Computed values

* Bi₂Sb₂SeTe₅ in Cm, #8: DFT-LDA (remark: doubtful: it includes the strain energy of another functional's geometry) formation energy -0.1 eV atom⁻¹
* Sb₂Se₂Te, isolated sheet: HSE06+D3(BJ) theoretical smallest valence-to-conduction band gap at the same k-point 1.251 eV
* BiSb₃Se₂Te₄ in Pm, #6: PET-OMat-S+D3(BJ) (machine-learned potential) formation energy -0.2 eV atom⁻¹
* InAsS₄, isolated sheet, +2% equibiaxial in-plane strain: DFT (PBE) ΔE vs. the undeformed cell 6.797 meV/atom, average in-plane stress σ2D (+ tensile, − compressive) 1.535 N/m
* NaCuS in P4/nmm, #129, under biaxial strain of +1% in the (001) plane: PET-MAD-S 1.6 (machine-learned potential) lowest optical-branch frequency at the BZ center (negative for an imaginary mode) 89.49 1/cm
* 2H-SnS2 in P-3m1: PET-OMat-S+D3(BJ) (machine-learned potential) second-order elastic constant C44 9.90 GPa, Poisson's ratio (Voigt–Reuss–Hill average) 0.248
* CuSr₂CBr in P4mm, #99, lattice parameters set to NaSr₂CBr values: DFT (PBE) mean NN distance 2.458 Å, average distance from the Cu site to its 2 nearest neighbors 2.559 Å
* Ca₆SiGeN₂ in Fm3̄m, #225: r2SCAN meta-GGA cell volume per atom 22 Å3/atom
* InGa₆AlN₈ in Pm, #6, under biaxial strain of +1% in the (010) plane: DFT (PBEsol) lattice parameter a 5.278 Å, b 3.190 Å, cell parameter along the c axis 11.29 Å, mass per unit volume 5.874 g/cc, mean NN distance 1.949 Å, shortest center-to-vertex distance in the In coordination polyhedron 2.102 Å
* HfTa₃O₈ in R3̄, #148, at a pressure of 3 GPa: DFT (PBEsol) average DOS within approximately ±0.4 eV of the Fermi level 0.631 states/eV per atom
* TiNbGe₂Si₂ in C2, #5, uniaxially strained by +0.5% along [100]: DFT (PBEsol) maximum distance from Ge to its first-shell neighbors 3.287 Å, mean strain normal to the load axis -0.081 %
* InGa4N5 in R3m, +3% biaxial strain in the (0001) plane, other dimensions held: DFT-LDA mean NN distance 1.963 Å, shortest center-to-vertex distance in the In coordination polyhedron 2.093 Å, maximum distance from In to its first-shell neighbors 2.176 Å
* WRe₂S₆, isolated sheet: DFT (PBE) EA 4.3 eV
* NiAg3 in P4/mmm: DFT (PBEsol) formation energy 0.1 eV atom⁻¹
* TaNb₃As₂P₂ in Cm, #8, uniaxially strained by +0.8% along [100]: DFT (PBE) lattice parameter a 12.18 Å, b 3.374 Å, cell parameter along the c axis 6.848 Å, mass per unit volume 8.268 g/cc, mean NN distance 2.565 Å, shortest center-to-vertex distance in the Nb coordination polyhedron 2.540 Å
* ZnHfF₆ in Fm3̄m, #225: DFT-LDA (remark: doubtful: it includes the strain energy of another functional's geometry) formation energy -3.5 eV atom⁻¹
* HfSeTe, isolated sheet: MS2 (remark: doubtful) EA 5.3 eV
* ordered Sn₀.₁₂₅Ge₀.₆₂₅Si₀.₂₅ in P3m1, #156, ordered, space group P3m1, 10% unlike pairs: HSEsol theoretical energy gap 0.0 eV
* tungsten mononitride in P6₃/mmc, #194: PET-OMat-S (machine-learned potential) elastic Debye temperature θD 437.4 K
* scandium arsenide in F4̄3m, #216: DFT (PBEsol) cell volume per atom 28 Å3/atom; vs experimental value: ScAs (Fm-3m): volume 20.39 Å³/atom (diffraction)
* lanthanum tantalate in P2/c, #13, lattice parameters set to YTaO₄ values: HSE06@PBE theoretical smallest valence-to-conduction band gap at the same k-point 6.153 eV
* ordered AlP₀.₅As₀.₅ in Pmn2₁, #31: DFT (PBEsol) (remark: doubtful) conduction-band effective mass 0.31 m_e
* ordered Si₀.₅Ge₀.₅ in Imm2, #44, under biaxial strain of -1.5% in the (100) plane: Tersoff (force field) ΔE vs. the undeformed cell 5.942 meV/atom, mean in-plane stress (negative in compression) -3.033 GPa
* SrCaZr₂O₆ in Fm3̄m, #225: SCAN cell volume per atom 14 Å3/atom
* NaSrIn₃P₄ in P4̄3m, #215: PBE+D4 (remark: doubtful) lowest optical-branch frequency at the BZ center (negative for an imaginary mode) 59.87 1/cm
* ordered Ga₁.₅Al₀.₅O₃ in Cm, #8, -2.25% biaxial strain parallel to (010), zero out-of-plane strain: HSE06@PBE theoretical energy gap 4.9 eV; vs experimental value: Ga1.5Al0.5O3 (alloy, monoclinic beta, C2/m): band gap 5.15 eV (film, XPS energy loss onset)
* ordered Sn₀.₅Ge₂.₅N₄ in F4̄3m, #216: PET-MAD-S 1.6 (machine-learned potential) (remark: without LO-TO splitting) highest-frequency Γ mode without LO–TO splitting 927 1/cm
* Re₂AlB₂ in Cmmm, #65: SevenNet-l3i5 (machine-learned potential) Voigt–Reuss–Hill shear modulus 73.47 GPa, Young's modulus (Voigt–Reuss–Hill average) 193.8 GPa, Poisson's ratio (Voigt–Reuss–Hill average) 0.319, polycrystalline P-wave velocity 4.693 km s⁻¹, shear sound speed (polycrystalline) 2.418 km s⁻¹, elastic Debye temperature θD 361.1 K
* cubic Laves phase NaPt₂: PET-OMAD-S (machine-learned potential) Voigt–Reuss–Hill shear modulus 74.28 GPa, Young's modulus (Voigt–Reuss–Hill average) 188.9 GPa, second-order elastic constant C11 214.3 GPa, second-order elastic constant C12 99.33 GPa, second-order elastic constant C44 88.18 GPa, Poisson's ratio (Voigt–Reuss–Hill average) 0.271
* GaAlNP in P3m1, #156, uniaxially strained by -3% along [112̄0]: DFT (PBEsol) (remark: without LO-TO splitting) highest-frequency Γ mode without LO–TO splitting 662 1/cm
* ordered Ti₀.₅Zr₀.₅C in P4/mmm, #123: DFT (PBE) average DOS within approximately ±0.2 eV of the Fermi level 0.157 states/eV per atom, average Fermi velocity 4.975 10⁵ m/s, Voigt–Reuss–Hill shear modulus 165.3 GPa, Young's modulus (Voigt–Reuss–Hill average) 399.4 GPa, second-order elastic constant C11 442.6 GPa, second-order elastic constant C12 133.8 GPa
* CoCu in P3m1, #156, +1% biaxial strain parallel to (0001), zero out-of-plane strain: PET-OMat-S (machine-learned potential) ΔE vs. the undeformed cell 2.765 meV/atom, mean in-plane stress (negative in compression) 3.800 GPa